DFT results

compound  space group  case  method  remark  result  lab value
HfSTe  P-3m1  lattice parameters set to MoSTe values  rev-vdW-DF2  -  calculated band-gap energy 0.00 eV  -
Ga3Te2S  P-3m1  ordered P-3m1 structure with 17% unlike-atom pairs  PBEsol  -  D(E) averaged from about 0.4 eV below to about 0.4 eV above E_F 0.373 states/eV per atom; energy relative to the P-3m1 ordering with 33% unlike pairs -7.616 meV atom⁻¹  -
TaSbO5  P1  ordered P1 structure with 67% unlike-atom pairs  r²SCAN  -  atomic volume 13.7 Å3/atom  -
HfZr2O6  I4/mmm  -  revPBE  doubtful: it includes the strain energy of another functional's geometry  E_f -3.18 eV/atom  -
Fe7Ni  C2/m  -  PET-OMat-S (machine-learned potential)  -  atomic volume 11.5 Å3/atom  -
ordered Sn0.5Ge0.5  P6_3mc  +1.6% [11-20] uniaxial strain  LDA  -  elastic strain energy 2.139 meV atom⁻¹; axial stress under uniaxial loading (tensile positive) 1.524 GPa  -
Sn3C2Ge  I-4m2  -2% uniaxial strain along [110]  PET-OMAD-S (machine-learned potential)  -  elastic strain energy 2.190 meV atom⁻¹; axial stress under uniaxial loading (tensile positive) -1.747 GPa  -
Re2SeMoO12  P4mm  -  PBEsol  -  crystallographic density D_x 5.392 g/cm^3; ⟨d_NN⟩ 1.789 Å; a-axis lattice constant 5.332 Å; lattice parameter c 8.007 Å; average distance from the Se site to its 6 nearest neighbors 2.023 Å  -
ordered Mg0.25Zn0.75O  P-4m2  +1.5% [110] uniaxial strain  MACE-MPA-0 (machine-learned potential)  -  lowest zone-center optical phonon frequency (negative if imaginary) 103.0 1/cm  -
L10 NiFe  P4/mmm  (100) plane strained biaxially by -1.5%  SevenNet-l3i5 (machine-learned potential)  -  elastic strain energy 5.587 meV atom⁻¹; avg. in-plane stress (+ = tension) -5.247 GPa  -
ordered VSn0.5Ge0.5  Pmmm  under 4 GPa  PBEsol  -  a-axis lattice constant 3.410 Å; b lattice parameter 3.956 Å; lattice parameter c 4.536 Å; crystallographic density D_x 7.957 g/cm^3; ⟨d_NN⟩ 2.611 Å; shortest V–X distance (X in the first shell) 2.611 Å  -
WHfS3Se  P3m1  -  rev-vdW-DF2  -  atomic volume 20.7 Å3/atom  -
BaPbZr2O6  P4/mmm  -  SevenNet-l3i5 (machine-learned potential)  -  E_f -2.80 eV/atom  -
CaSn3Se2S2  P4/mmm  (001) plane strained biaxially by -1%  r²SCAN  -  elastic strain energy 2.391 meV atom⁻¹; avg. in-plane stress (+ = tension) -1.539 GPa  -
TiSiC2  P-4m2  -  PBE  -  lowest zone-center optical phonon frequency (negative if imaginary) 265.7 1/cm  -
anti-CdCl2-type dicesium oxide  -  under 6 GPa  r²SCAN  -  calculated smallest direct gap 2.824 eV  Cs2O (R-3m) at ambient pressure: smallest direct gap 2.2 eV (powder, 4.2 K, optical absorption)
chromous bromide  C2/m  under 3 GPa  rVV10  not the ground state  magnetic moment 1.33 Bohr magnetons per atom  -
fluorite-type magnesium difluoride  Fm-3m  -  r2SCAN+rVV10  -  calculated band-gap energy 7.35 eV  MgF2 (P42/mnm): band gap 12.4 eV (reflectance)
Mn2CuAgIn8  P422  -  PBE  -  calculated band-gap energy 0.00 eV  -
V3WO8  Cmmm  -  PBEsol  -  E_f -2.37 eV/atom  -
PbMg2N2  P-3m1  on the lattice of CaMg2N2  PBE  without LO-TO splitting  highest optical phonon frequency at Γ 505 1/cm  -
In4Ga4SSe7  Pm  -  r2SCAN+D3(BJ)  -  atomic volume 26.6 Å3/atom  -
Cs4Ge3S3  Fmm2  at 1.5 GPa  r²SCAN  -  D(E) averaged from about 0.2 eV below to about 0.2 eV above E_F 0.262 states/eV per atom  -
Al3PN2  Cmc21  -  PBEsol  -  lowest zone-center optical phonon frequency (negative if imaginary) 166.0 1/cm; mean electronic dielectric constant ε_∞ 6.873; direction-averaged n(0) 2.622  -
Na6SiO  P-6m2  -  PBE  -  E_f -0.19 eV/atom  -
lithium bismuthate  R-3c  (0001) plane strained biaxially by -1%  PBEsol  -  lattice strain perpendicular to the (0001) planes 0.950 %  -
Sc5InN6  P2/m  -  PBEsol  -  effective mass of electrons 0.25 m₀  -
yttrium monoaluminate  R-3c  -  HSE06@PBE  -  calculated band-gap energy 7.04 eV  -
La2AgPb  P4/mmm  under 6 GPa  r²SCAN  -  average band velocity magnitude at E_F 3.913 10⁵ m/s  -
Ti3Mo3SiGe2  P-62m  lattice parameters set to Ti3Co3SiGe2 values  r²SCAN  -  electronic DOS g(E_F) 0.900 states/eV per atom  -
Cr2Nb2C3  I4/mmm  -  r²SCAN  -  D(E) averaged from about 0.2 eV below to about 0.2 eV above E_F 0.558 states/eV per atom; spin polarisation in the vicinity of the Fermi level 21.51 %; largest local magnetic moment (spin contribution) 1.957 μB  -
Ga3AlSb4  R3m  +1% uniaxial strain along [0001]  RPBE  -  atomic volume 31.6 Å3/atom  -